crystal & symmetry & case & observed & functional & remark & result \\
\hline
TiMnO3 & R3c & at 10 GPa & TiMnO3 (R-3) at ambient pressure: volume = 10.89 Å³/atom (diffraction) & rigid-ion Morse (force field) & - & volume 10.2 Å³ per atom \\
intermetallic Mg$_4$RhPd$_2$Ag & R$\bar{3}$m & under biaxial strain of +3% in the (11$\bar{2}$0) plane, other dimensions fixed & - & SevenNet-0 (machine-learned potential) & - & energy relative to the unstrained cell 17.54 meV/atom; mean in-plane stress, positive in tension 5.263 GPa \\
B4NP2As & Pmm2 & - & - & rev-vdW-DF2 & - & volume 14.6 Å³ per atom \\
vanadium gallium carbide (V$_6$Ga$_2$C) & P4/mmm & - & - & r2SCAN & - & elastic constant C33 288.8 GPa; elastic constant C44 117.4 GPa; Poisson's ratio (Hill average) 0.323; longitudinal speed of sound in a polycrystal 6.751 km/s; transverse speed of sound in a polycrystal 3.453 km/s; elastic Debye temperature 493.4 K \\
intermetallic Fe$_3$Co$_2$ & I4/mmm & - & - & r2SCAN+rVV10 & - & density of states within about 0.2 eV of the Fermi level 0.544 states/eV per atom; spin polarisation near the Fermi level -54.06 %; largest spin moment on one atom 2.770 μB \\
RbAgSiF6 & P312 & - & - & LDA & without LO-TO splitting & highest zone-center phonon frequency 722 cm⁻¹ \\
Ca3Ag3BiP2 & P-6 & - & - & PBEsol & - & lowest optical phonon at the zone centre (negative if imaginary) 62.58 cm⁻¹ \\
perovskite ScVO$_3$ & - & uniaxial strain ∥ [010]: +0.5% & - & PBEsol & - & largest spin moment on one atom 1.507 μB; energy relative to the unstrained cell 0.152 meV/atom; uniaxial stress, positive in tension 0.849 GPa \\
intermetallic TaCrIrNi & Pmmm & - & - & HSE06 & doubtful: it includes the strain energy of another functional's geometry & formation energy -0.20 eV per atom \\
CsGeSbCl$_6$ & P312 & - & - & PBEsol & doubtful: the cell is unstable against strain in DFT & elastic constant C44 5.80 GPa; Poisson's ratio (Hill average) 0.379; longitudinal speed of sound in a polycrystal 2.526 km/s; transverse speed of sound in a polycrystal 1.116 km/s; elastic Debye temperature 114.9 K \\
silver copper bismuth selenide (AgCu$_2$BiSe$_4$) & I$\bar{4}$2m & - & - & PBEsol & - & density of states within about 0.2 eV of the Fermi level 0.600 states/eV per atom; shear modulus (Hill average) 13.56 GPa; Young's modulus (Hill average) 37.96 GPa; elastic constant C11 72.72 GPa; elastic constant C12 57.77 GPa; elastic constant C13 57.07 GPa \\
YGaCO & P6$_3$mc & - & - & HSE06 & - & calculated band gap 2.50 eV \\
HgCd4S3Se2 & Imm2 & on the lattice of HgZn4S3Se2 & - & HSE06 & - & calculated band gap 1.85 eV \\
iron silicide (Fe$_5$Si) & P$\bar{3}$m1 & (0001) in-plane biaxial strain of -1% & - & LDA & - & density of states within about 0.2 eV of the Fermi level 1.066 states/eV per atom; spin polarisation near the Fermi level 26.34 %; largest spin moment on one atom 2.247 μB \\
PdSiS & Pca2$_1$ & - & - & SOGGA & - & shear modulus (Hill average) 68.87 GPa; Young's modulus (Hill average) 178.4 GPa; Poisson's ratio (Hill average) 0.295; longitudinal speed of sound in a polycrystal 6.364 km/s; transverse speed of sound in a polycrystal 3.429 km/s \\
Mg2Ni2Si3 & C2/m & at 4 GPa & - & r2SCAN & - & lattice constant a 9.059 Å; lattice constant b 3.739 Å; lattice constant c 6.209 Å; density 4.415 g/cm³; mean distance to the nearest neighbour 2.355 Å; shortest distance from Si to its first shell of neighbours 2.279 Å \\
TaPd3Rh5 & Imm2 & - & - & HSE06 & - & formation energy -0.31 eV per atom \\
strontium tin silicide (Sr$_4$Sn$_3$Si) & Pmm2 & uniaxial strain ∥ [001]: +1.5% & - & r2SCAN & - & lattice constant a 4.416 Å; lattice constant b 5.021 Å; lattice constant c 12.08 Å; density 4.556 g/cm³; mean distance to the nearest neighbour 3.136 Å; shortest distance from Si to its first shell of neighbours 2.782 Å \\
C$_2$H$_8$FN$_4$O$_4$P & Cc & pressurized to 1.5 GPa & - & PET-MAD-S 1.6+D3(BJ) (machine-learned potential) & - & lowest optical phonon at the zone centre (negative if imaginary) 34.58 cm⁻¹ \\
Ba2CdAuZn4 & Pm & on the lattice of Ca2CdAuZn4 & - & r2SCAN & - & calculated band gap 0.00 eV \\
silver gold aluminum antimonide (Ag$_7$AuAl$_2$Sb) & Cm & - & - & MACE-MPA-0 (machine-learned potential) & - & shear modulus (Hill average) 18.87 GPa; Young's modulus (Hill average) 52.31 GPa; Poisson's ratio (Hill average) 0.386; longitudinal speed of sound in a polycrystal 3.297 km/s; transverse speed of sound in a polycrystal 1.419 km/s; elastic Debye temperature 181.6 K \\
AgCN & P6mm & - & AgCN (R3m): refractive index = 1.685 (at 589 nm, in the basal plane) & r2SCAN+D3(BJ) & doubtful: it relaxed to a cell whose proportions differ from the given one's by over 8% & onset of strong absorption (10 per μm) 2.689 eV; reflectance at 589 nm 16.44 %; refractive index at 589 nm 2.364; extinction coefficient at 589 nm 0.000; refractive index at 193 nm 1.859; extinction coefficient at 193 nm 0.668 \\
Cu6SnWSe8 & F-43m & - & - & PBEsol & - & formation energy -0.28 eV per atom \\
MgZn6S6Se & R3m & +2% biaxial strain in the (0001) plane & - & PBEsol & - & hole mass (harmonic mean over directions) 0.426 m_e; energy relative to the unstrained cell 6.629 meV/atom; mean in-plane stress, positive in tension 2.725 GPa \\